Calculated properties

When a Rh_Mg center in akimotoite (MgSiO3) (on 1 of 14 sublattice sites) is calculated with BLYP (remark: doubtful: differences from other cells or methods may come from unequal k-meshes, smearings or other settings), the largest spin moment on one atom is 0.732 μB.
When substitutional vanadium on the Al site in Rh2O3(II)-type Al2O3 (V doping level: 6.25%) is calculated with DFT-HSE06 (remark: doubtful), the largest spin moment on one atom is 1.614 μB.
When Ca6VSO7 [F-43m] is calculated with DFT-HSE06, the largest spin moment on one atom is 1.052 μB.
We ran TASK on La3CoGaS7 [P63] and found that its largest spin moment on one atom is 2.527 μB.
We ran r²SCAN+rVV10 on Li2FeBr4 [Cmmm] and found that its largest spin moment on one atom is 3.608 μB.
Experiment gives KCrS2 (R-3m) an ordered moment of 3.04 μB (for Cr, powder neutron diffraction). We ran MGGAC on KCrS2 [R3m] and found that its largest spin moment on one atom is 3.069 μB.
We ran DFT-r2SCAN on a Mn_Cu center (site 1 of 2) in NiCu3O6 [Cmmm] (on 1 of 9 sublattice sites) (remark: doubtful: two programs disagree under PBEsol) and found that its largest spin moment on one atom is 3.208 μB.
When the (110) surface of K3CrH6 [Fm-3m] (8.9 Å film) is calculated with DFT-r2SCAN, the largest spin moment on one atom is 2.338 μB.
We ran DFT-PBEsol on MnHgC4N4S4 [P1] (remark: doubtful: it relaxed to a cell whose proportions differ from the given one's by over 8%) and found that its largest spin moment on one atom is 3.852 μB.
When CaGd2O4 [Fd-3m] is calculated with DFT-r2SCAN, the largest spin moment on one atom is 6.919 μB.
When a (10-10)-oriented WTi2O6 surface [P-31m] (d_slab = 8.6 Å) is calculated with DFT-HSE06, the largest spin moment on one atom is 0.701 μB.
When U2SiGeO8 [I-4] is calculated with LDA+U, the largest spin moment on one atom is 2.043 μB.
When the (11-20) surface of BaV2F6 [P-31m] (5.5 Å film) is calculated with DFT-PBEsol (remark: not the ground state), the largest spin moment on one atom is 2.167 μB.
We ran DFT-PBEsol on a Ge_B center in SrCu2B2O6 [I4/mcm] (on 1 of 8 sublattice sites) (remark: not the ground state) and found that its largest spin moment on one atom is 0.727 μB.
We ran AK13 on CdCr2SnO6 [R3] and found that its largest spin moment on one atom is 2.976 μB.
When Rb4NiO4 [C2/m] is calculated with r²SCAN+rVV10, the largest spin moment on one atom is 1.029 μB.
Measurements on NiMoO4 (C2/m) find an ordered moment of 1.62 μB (for Ni, 1.5 K, neutron powder diffraction). When α-NiMoO4 [C2/m] is calculated with MS1, the largest spin moment on one atom is 1.668 μB.
When Ba2Mn2As2O [C2/m] is calculated with DFT-PBEsol, the largest spin moment on one atom is 3.173 μB.
We ran HSE12s on a neutral Sb interstitial in In7As2Sb5 [P1] (42-atom cell) and found that its largest spin moment on one atom is 0.254 μB.
When CaFeTaO5 [C2/c] is calculated with N12, the largest spin moment on one atom is 3.706 μB and the median energy of the optical transitions is 5.061 eV.
When a Mo_Ta center in Bi3TaO7 [C2221] (on 1 of 4 sublattice sites) is calculated with DFT-PBEsol (remark: doubtful: differences from other cells or methods may come from unequal k-meshes, smearings or other settings), the largest spin moment on one atom is 0.465 μB.
When the (11-20) surface of LiCrSe2 [R-3m] (14.6 Å film) is calculated with DFT-r2SCAN, the largest spin moment on one atom is 3.106 μB.
We ran vdW-DF2 on CrAs2 [Pnn2] and found that its largest spin moment on one atom is 2.262 μB.
We ran DFT-HSE06 on NdPd3S4 [Pm-3n] and found that its largest spin moment on one atom is 2.998 μB.
When Sr2Mn2SnO8 [C2/m] is calculated with DFT-HSE06, the largest spin moment on one atom is 2.756 μB.
Experiment gives NiO (R-3m) an ordered moment of 2 μB (rhombohedral, for Ni, neutron diffraction). When NiO [R-3m] is calculated with DFT-PBEsol, the largest spin moment on one atom is 1.306 μB.
We ran r²SCAN+rVV10 on MgVO3 [Cmcm] and found that its largest spin moment on one atom is 0.788 μB.
We ran DFT-HSE06 on Pb2HfRuO6 [I4/m] and found that its largest spin moment on one atom is 1.483 μB.
We ran DFT-r2SCAN on the (110) surface of FrRbMnF6 [F-43m] (9.4 Å film) and found that its largest spin moment on one atom is 2.569 μB.
When K2PuCl6 [C2/m] is calculated with DFT-r2SCAN (remark: doubtful: the run may have ended in a false, metastable or unconverged electronic or spin state), the largest spin moment on one atom is 4.346 μB.
We ran DFT-HSE06 on CeCuOTe [P4/nmm] and found that its largest spin moment on one atom is 0.964 μB.
We ran HISS on NdP5 [P21/m] and found that its largest spin moment on one atom is 2.996 μB.